triclinic Ba<sub>2</sub>NaAgCu<sub>2</sub>O<sub>4</sub> in #2 was studied in MACE-MPA-0 (machine-learned potential), where its bulk modulus equals 41 GPa. FeCoNi in Imm2 was studied in MACE-MPA-0 (machine-learned potential), where its bulk modulus equals 172 GPa. In experiments on FeCoNi (alloy, Fm-3m), the bulk modulus is 177 GPa (from single-crystal sound velocities). cubic Y<sub>3</sub>ScCu<sub>4</sub> in #229 was studied in PET-OMAD-S (machine-learned potential), where its bulk modulus equals 76 GPa. Within MACE-MPA-0 (machine-learned potential), monoclinic Cu<sub>4</sub>Mn<sub>2</sub>SiGeS<sub>8</sub> in #6 is found to have a bulk modulus of 72 GPa.